DFT results

CuPt-ordered AsGa$_{2}$Sb (space group #160), +1.5% axial strain in the [0001] direction by r2SCAN meta-GGA -> lattice parameter a 4.167 Å, lattice constant c 20.79 Å, ρ$_{calc}$ 5.356 g/cm³, mean distance to the closest neighbouring atom 2.520 Å, shortest bond length from As to its first coordination sphere 2.474 Å, longest As bond length in the first coordination shell 2.531 Å
Ga$_{3}$InN$_{4}$ (space group #38) by HSE06@PBE -> calculated smallest direct gap 1.735 eV [experimental value: In0.25Ga0.75N (alloy, wurtzite, P63mc): band gap = 2.71 eV (film, spectroscopic ellipsometry)]
KLaO$_{6}$Sn$_{2}$ (space group #123) by revTPSS (remark: doubtful: it includes the strain energy of another functional's geometry) -> ΔE$_{f}$ -2.2 eV atom⁻¹
zirconium titanate (space group #115) by PBE0 -> calculated smallest direct gap 4.613 eV [experimental value: ZrTiO4 (alloy, Pbcn): band gap = 3.65 eV (diffuse reflectance at room temperature)]
stishovite (silicon(IV) oxide), uniaxial strain ∥ [110]: -3.6%, transverse dimensions constant by WC -> calculated energy gap 5.8 eV [experimental value: unstrained SiO2 (P42/mnm): optical gap = 8.75 eV (single crystal, 290 K, optical absorption threshold)]
Si$_{3}$Sn (space group #51), +3% axial strain in the [010] direction by DFT (PBE) (remark: doubtful: the k-mesh, or the interpolation on it, may be too coarse) -> DOS within ~0.2 eV of E$_{F}$ 0.173 states/eV per atom
AsLi$_{2}$PZn$_{2}$ (space group #160), ε$_{biax}$ = +2.4% in the (0001) plane by CHGNet 0.3.0 (machine-learned potential) -> E(ε) − E(0) 3.787 meV/atom, half-trace of the in-plane stress tensor (compression negative) 1.568 GPa
Cu$_{2}$Ge$_{2}$La (space group #139) by DFT (PBEsol) -> V/N 18 Å3/atom
FeMn$_{4}$O$_{8}$Zn (space group #216) by PBE+U -> net magnetic moment μ 0.9 μB/atom
AlGa$_{2}$InSe$_{4}$ (space group #156) by PET-OMat-S+D3(BJ) (machine-learned potential) -> ΔE$_{f}$ -0.5 eV atom⁻¹
BaHfO$_{6}$SnSr (space group #216), uniaxial strain ∥ [110]: +1.5%, transverse dimensions constant by GLLB-SC -> calculated smallest direct gap 6.782 eV
AlAsIn$_{2}$P$_{2}$ (space group #44), -2% axial strain in the [010] direction by HSE06@PBE -> calculated energy gap 1.8 eV
YSc2N3 (space group P-3m1) by DFT (PBE) -> lattice parameter a 3.290 Å, lattice constant c 8.054 Å, ρ$_{calc}$ 4.857 g/cm³, mean distance to the closest neighbouring atom 2.311 Å
HfNbSe$_{8}$V$_{2}$ (space group #10) by DFT-LDA (remark: doubtful: the cells may differ in a second way, such as a distortion that only some of them made, so their differences needn't come from the stated change) -> net magnetic moment μ 0.2 μB/atom
Hg$_{3}$STe$_{2}$ (space group #156) by DFT-LDA -> calculated energy gap 0.0 eV
AlCoNi (space group #216) by DFT (PBEsol) -> DOS within ~0.2 eV of E$_{F}$ 1.666 states/eV per atom, mean carrier speed at the Fermi energy 1.670 10⁵ m/s, spin polarization around the Fermi energy -70.52 %, maximum local spin moment 1.309 μB, orientationally averaged unscreened plasma frequency 5.405 eV, direction-averaged ρλ 8.893 10⁻¹⁶ Ω m²
Mo$_{2}$Te$_{8}$TiW (space group #6), ε$_{biax}$ = +4.5% in the (010) plane by DFT-LDA -> DOS within ~0.4 eV of E$_{F}$ 0.500 states/eV per atom
CHfN$_{5}$V$_{5}$ (space group #156), ε$_{biax}$ = -1.2% in the (0001) plane by DFT (PBE) -> V/N 9 Å3/atom
CTaW (space group #156) by DFT (PBEsol) (remark: without LO-TO splitting) -> highest optical phonon frequency at Γ 682 cm^-1
CoRu (space group #156) by r2SCAN meta-GGA -> net magnetic moment μ 0.8 μB/atom
InAl3NAs3 (space group Cm), +3% biaxial strain in the (001) plane by GFN1-xTB (tight binding) -> E(ε) − E(0) 7.181 meV/atom, half-trace of the in-plane stress tensor (compression negative) 1.870 GPa
NbV3O8 (space group Pmmm) by DFT (PBEsol) -> lattice parameter a 2.883 Å, b 6.506 Å, lattice constant c 6.545 Å, ρ$_{calc}$ 5.055 g/cm³, mean distance to the closest neighbouring atom 1.934 Å, shortest bond length from O to its first coordination sphere 1.917 Å
magnesium silicon arsenide (space group #156) by MACE-MPA-0 (machine-learned potential) -> G$_{VRH}$ 12.13 GPa, polycrystalline Young's modulus (Hill) 33.35 GPa, elastic stiffness c11 51.86 GPa, elastic stiffness c12 37.91 GPa, elastic stiffness c13 30.70 GPa, elastic stiffness c33 109.6 GPa
Cr (space group Im-3m) by DFT (PBEsol) -> lattice parameter a 2.812 Å, ρ$_{calc}$ 7.767 g/cm³, mean distance to the closest neighbouring atom 2.435 Å [experimental value: a = 2.89 Å (bcc), density = 7.19 g/cm³ (bcc, 293 K)]